Simulation summary

At the r²SCAN level, the (101̄0) surface of Sc₃SnN₂ in P6₃/mmc, no. 194 shows a WF of 3.07 eV. At the r²SCAN level, antiperovskite lithium oxybromide in Pm3̄m, no. 221 shows a total magnetic moment per atom of 0.00 μB per atom. At the r2SCAN+rVV10 level, Ge₃Te₄ in C2/m, no. 12 (temperature: 300) (remark: without scattering by electrons; metallic, and in good metals electrons carry most of the heat; the lattice part leaves out scattering by electrons, so may be too high) shows a largest principal value of the r2SCAN BTE lattice thermal conductivity tensor at 300 K of 2.10 W/m·K, a Tr(κ_L)/3 of the isotopically pure material at 300 K (BTE, r2SCAN functional) of 1.34 W/m·K, a r2SCAN-BTE κ_l ∥ a at 300 K of 0.74 W/m·K, a lattice thermal conductivity along the b axis at 300 K (BTE, r2SCAN) of 2.10 W/m·K and a phonon thermal conductivity along the c axis at 300 K from r2SCAN Boltzmann transport calculations of 1.31 W/m·K. According to r²SCAN, Sr4Zr3O10 in Pbca has a thermal-conductivity-weighted median phonon mean free path at 300 K from r2SCAN BTE calculations of 19.8 nm and a proportion of heat-carrying phonon scattering due to four-phonon interactions in an r2SCAN BTE calculation at 300 K of 9.0 %. According to r2SCAN+D4, Al₂(C₈H₂₂N₂)(PO₄)₂F₂ in P1̄, no. 2 has a calculated band gap of 6.16 eV. According to Boltzmann equation in the hybrid HSE06, AgZn₂GaS₄ in I4̄2m, no. 121 has a proportion of lattice thermal conductivity due to interband phonon tunnelling at 300 K (Boltzmann transport, HSE06) of 1.88 %, a ratio of κ_L along the most conductive direction to that along the least conductive at 300 K (Boltzmann transport, HSE06) of 1.10, a phonon thermal conductivity κ_ph in the direction where it is lowest, from the Boltzmann equation with HSE06 at 300 K of 5.29 W/m·K, a HSE06-BTE average phonon linewidth normalized by frequency at 300 K of 1.75 %, a mean phonon thermal conductivity at 300 K from Boltzmann transport with the HSE06 hybrid functional of 5.66 W/m·K and an average lattice thermal conductivity at 300 K for a grain size of 20 nm (HSE06) of 1.53 W/m·K. According to r²SCAN, Ca₂Al₃Ge in Cm, no. 8 has a ΔH_f of -0.39 eV atom⁻¹. According to r2SCAN+rVV10, the (013) surface of ZnSiAsP in I2₁2₁2₁, no. 24 has a surface energy per unit area of 1.08 J m⁻². According to r²SCAN, Gd₃Pd₄ in R3̄, no. 148 (remark: the magnetic order is undecided) has a total magnetic moment per atom of 1.03 μB per atom. According to r²SCAN, AgHg₂AlS₄ in I4̄, no. 82 has a ΔH_f of -0.55 eV atom⁻¹. At the r2SCAN, from the optical spectrum level, NaBaB₁₂ in Fm3̄m, no. 225 shows an intraband plasma frequency of 3.62 eV. According to r²SCAN, the (001) surface of MnFe₅Al₆ in Cmmm, no. 65 has a surface energy per unit area of 2.40 J m⁻². According to HSE06, Ba2Zr7O16 in R-3 has a lattice thermal conductivity along the a axis at 300 K from the Boltzmann transport equation with HSE06 of 4.32 W/m·K, a BTE-calculated LTC along the b axis at 300 K using HSE06 of 4.32 W/m·K, a κ_L along c at 300 K (HSE06, phonon BTE) of 5.66 W/m·K, a thermal-conductivity-weighted median phonon mean free path at 300 K from HSE06 BTE calculations of 33.1 nm, a Tr(κ_L)/3 of the isotope-pure crystal at 300 K from the phonon Boltzmann equation with HSE06 of 4.78 W/m·K and a 4-phonon scattering normalised by total scattering for heat-transporting modes at 300 K (phonon Boltzmann equation, HSE06 hybrid DFT) of 4.4 %. At the r²SCAN level, Y₂NiZnSi₂ in Pmm2, no. 25 shows a r2SCAN square-wire resistivity ρ (w = 8 nm, T = 300 K, any SOC correction included) of 35.9 micro-ohm cm, a Drude relaxation time at 300 K (r2SCAN, with any spin-orbit correction) of 10.9 fs, an electrical resistivity due to phonon scattering at 77 K in the Ziman approximation, using r2SCAN with any correction for spin-orbit interaction of 4.43 micro-ohm cm, a Drude plasma energy at the r2SCAN level, with any correction for the spin-orbit interaction of 3.85 eV, a relative increase in electron-phonon resistivity with temperature at 300 K in r²SCAN (spin-orbit correction included, if any) of 0.371 % per K and a resistivity anisotropy ρ_max/ρ_min (r2SCAN, with any spin-orbit correction) of 1.72. According to r²SCAN, Cu₂ZnSiTe₂Se₂ in P1, no. 1 has a crystal density of 5.54 g cm⁻³, an E_hull (compound itself excluded from the hull) of 34 meV/atom and a cohesive energy E_c of 3.29 eV atom⁻¹. According to PBEsol, Sc₆CP₂ in P2₁/c, no. 14 has a modulus of rigidity of 57 GPa and a Young's modulus E of 141 GPa. At the r²SCAN level, Sc2WC2 in C2/m shows a modulus of rigidity of 110 GPa and a Young's modulus E of 267 GPa. At the r²SCAN level, CaLaMnNbO₆ in P2₁, no. 4 shows a total magnetic moment per atom of 0.00 μB per atom. At the AMSET without the carriers' screening of phonons (r2SCAN's bands fitted to HSE06's, with spin-orbit coupling) level, BaSnS₂ in P2₁/c, no. 14 shows an n-type carrier mobility at 600 K computed with AMSET of 8 cm²/(V s), an AMSET-calculated power factor (PF) at 600 K, maximised over electron concentration of 7.6 μW/(cm K²), a S (AMSET, n_e = 10¹⁹ cm⁻³, T = 600 K) of -423 uV/K, a ZT at optimal n-type doping (T = 600 K, assumed κ_L) of 0.36, an electron drift mobility along the second-best axis at T = 600 K from AMSET of 8 cm²/(V s) and a Fröhlich scattering rate for electrons in the pristine material at 600 K of 328.5 per ps. According to HSEsol, CdZn₄Se₅ in I4̄, no. 82 has a high-frequency dielectric constant of 6.19, a wavenumber of the lowest optical phonon at the Γ point of 67 cm-1 and a maximum zone-center phonon frequency with LO-TO splitting of 250 cm-1. According to AMSET without the carriers' screening of phonons (r2SCAN's bands fitted to HSE06's, with spin-orbit coupling), AgZnGaS₃ in Cm, no. 8 has an AMSET p-type PF_best/PF_worst at 300 K and the optimal doping for the best axis of 39.0, a maximum p-type power factor along the best axis at 300 K from AMSET of 14.6 μW/(cm K²), an AMSET electrical conductivity at 300 K for a hole concentration of 10¹⁹ cm⁻³ of 18 S/cm and a μ_h (p = 10¹⁹ cm⁻³, 300 K, AMSET) of 11 cm²/(V s). According to r²SCAN, NaYGeO₄ in Pnma, no. 62 has a clamped-ion permittivity ε_∞ computed with the r2SCAN functional of 3.07. At the the Bethe-Salpeter equation for an X-ray absorption spectrum (on r2SCAN's bands) level, P in P-1 (remark: at one of P's 12 sites) shows a X-ray absorption cross section at the first maximum of the phosphorus K edge from the Bethe–Salpeter equation of 0.80 Mb. At the r2SCANh level, pyrochlore lutetium stannate shows a low-frequency dielectric constant of 20.1. According to r2SCAN+rVV10, Sn₆Se₅ in C2/m, no. 12 has a total magnetic moment per atom of 0.00 μB per atom. According to strained cells' stresses (r2SCAN), Ag₃TaS₄ in P4̄3m, no. 215 has a longitudinal modulus used as AMSET input of 38 GPa. At the r2SCAN+rVV10 level, ThTa₂O₇ in C2/m, no. 12 shows a V/N of 12.4 Å^3/atom. In experiments on Na3InS3 (C2/c), the volume is 25.03 Å³/atom (diffraction). According to r²SCAN, Na₃InS₃ in C2/c, no. 15 has a V/N of 25.1 Å^3/atom. According to derived from AMSET without the carriers' screening of phonons (r2SCAN's bands fitted to HSE06's, with spin-orbit coupling), and from the phonons' Boltzmann equation (r2SCAN+rVV10), ZnAlAsS in R3m, no. 160 has a dimensionless figure of merit at 600 K, optimized over hole concentration, with the phonon thermal conductivity scaled from 300 K of 0.068. In experiments on KSbP2S6 (P21), the optical gap is 2.9 eV (give or take 0.1, at room temperature, by diffuse reflectance, on a powder). According to HSE06, KSbP₂S₆ in P2₁, no. 4 has a calculated band gap of 3.17 eV. According to r2SCAN, for the best-conducting or the mean polarisation, MnVS3 in R-3 (remark: above a zero of ε1 at 0.68 eV that is too damped to count) has a first plasmon energy E_p (best-conducting or mean polarisation) of 20.90 eV. At the r2SCAN+rVV10 level, the (112̄0) surface of Zn₂TeSe in R3m, no. 160 shows an ionization potential of 5.53 eV.